C2 Ti1 V1 [P4/mmm], (110) facet, film 8.4 angstroms in thickness / r²SCAN / electronic density of states near the Fermi level (within about 0.2 eV): 0.317 states/eV per atom
Ag3 In4 Sb1 [Pm] / r²SCAN+rVV10 / electronic density of states near the Fermi level (within about 0.4 eV): 0.332 states/eV per atom
CaF2-type AuIn$_{2}$, (111) facet, film 11.6 angstroms in thickness / GGA-PBE / surface energy γ: 0.50 J/m²
Nb1 O4 W1 [Cmmm], (010) facet, film 3.5 angstroms in thickness / optB88-vdW / work function φ: 5.18 eV
ordered GeS$_{0.25}$Se$_{0.25}$Te$_{0.5}$ [Pm], -1.5% biaxial strain in the (010) plane, indexed on the ordered cell / GGA-PBEsol / lattice parameter a: 4.089 angstrom / cell length b: 4.033 angstrom / lattice parameter c: 11.29 angstrom
CdCl$_{2}$ (cadmium dichloride) [Pnnm] / r²SCAN / lattice parameter a: 6.017 angstrom / cell length b: 6.360 angstrom / lattice parameter c: 3.909 angstrom / ρ: 4.069 g/cm3 / mean nearest-neighbour (NN) spacing: 2.621 angstrom / minimum distance between any two atoms: 2.621 angstrom [experimental value: CdCl2 (R-3m): density = 4.08 g/cm³]
S2 Se1 Zn3 [Imm2], (010) facet, film 11.6 angstroms in thickness / PET-MAD-S 1.6+D3(BJ) (machine-learned potential) / surface energy γ: 0.71 J/m²
2H-tungsten(IV) telluride, 2D slab, 3-layer-thick film / rev-vdW-DF2 / theoretical E$_{gap}$: 0.89 eV [experimental value: WTe2 (1T' monolayer, Pmn21): band gap = 0.06 eV (monolayer, film, doped, ARPES)]
Cu2Sb-type manganese aluminum germanide, (100) facet, film 5.8 angstroms in thickness / LDA / work function φ: 4.54 eV
alpha-gallium sesquioxide [R$\bar{3}$c], (10$\bar{1}$1) facet, film 4.2 angstroms in thickness / HSE06@PBE / theoretical E$_{gap}$: 3.85 eV [experimental value: bulk Ga2O3 (α, corundum, R-3c): band gap = 5.1 eV]
ordered Ba$_{0.5}$Sr$_{0.5}$ZrO$_{3}$ [I$\bar{4}$2m], Ta dopant on a Zr site, sublattice concentration 1/8 / r²SCAN / theoretical largest E$_{g}$ near the Fermi energy: 3.906 eV / theoretical HOMO-LUMO gap: 0.000 eV
As1 P1 Sn1 Zn1 [R3m], (11$\bar{2}$0) facet, film 6.2 angstroms in thickness / GGA-PBE / mean nearest-neighbour (NN) spacing: 2.465 angstrom / distance between the top and bottom atomic planes of the slab: 4.713 angstrom / minimum distance between any two atoms: 2.395 angstrom
HInO2 [Pmn21], (100) surface, 9.8 Å film / PBE0@PBE / ionization potential (IP): 8.17 eV
Nb2 O8 Ru1 W1 [P$\bar{1}$] / rSCAN (remark: doubtful: it includes the strain energy of another functional's geometry) / formation energy per atom: -2.04 eV atom⁻¹
Al4SnO8 [C2/m], N substituting for O (next to 4 Al), 1 in 24 / GGA-PBEsol / lattice parameter a: 11.76 angstrom / cell length b: 3.010 angstrom / lattice parameter c: 9.365 angstrom / average nearest-neighbor distance at the 4-coordinate dopant site: 1.987 angstrom / relative change in mean atomic volume: 0.576 %
Co$_{2}$B (dicobalt boride) [I4/mcm], (101) facet, film 8.1 angstroms in thickness / LDA (remark: doubtful: it includes the strain energy of another functional's geometry) / surface energy γ: 3.60 J/m²
Hf1 N3 Ti1 Zr1 [Imm2], neutral N vacancy (site 3 of 3), supercell size: 30 atoms, reference: pure elements / GGA-PBEsol (remark: doubtful) / formation enthalpy: 3.32 eV
C1 Mo1 N1 Ta1 [P$\bar{6}$m2] / GGA-PBEsol / electronic density of states near the Fermi level (within about 0.2 eV): 0.462 states/eV per atom
NaLiNb2O6 [R3], Zn substituting for Na, 1 in 4 / GGA-PBEsol (remark: doubtful) / total magnetization of the cell: 0.323 μB / highest spin magnetic moment among all atomic sites: 0.066 μB
B3 beryllium monosulfide, (110) facet, film 20.7 angstroms in thickness / WC / ionization potential (IP): 6.42 eV
vacancy-ordered double perovskite cesium chlorostannate [Fm$\bar{3}$m], (111) facet, film 6.2 angstroms in thickness / HSE06@PBE / theoretical lowest direct band-gap energy E$_{dir}$: 4.218 eV [experimental value: bulk Cs2SnCl6 (vacancy-ordered double perovskite, Fm-3m): band gap = 3.9 eV]
InAlP2 [P3m1], (11-20) surface, 6.0 Å film / HSE06@PBE / E$_{vac}$ − E$_{CBM}$: 4.20 eV
Al1 Ga1 In1 P3 [P3m1] / GGA-PBE / lattice parameter a: 3.998 angstrom / lattice parameter c: 9.836 angstrom / ρ: 3.714 g/cm3 / mean nearest-neighbour (NN) spacing: 2.412 angstrom / minimum distance between any two atoms: 2.368 angstrom
ordered W$_{0.5}$Mo$_{0.5}$N [P6$_{3}$/mmc], P dopant on a N site, sublattice concentration 1/16 / LDA (remark: doubtful: it includes the strain energy of another functional's geometry) / substitution energy E$_{sub}$: 2.59 eV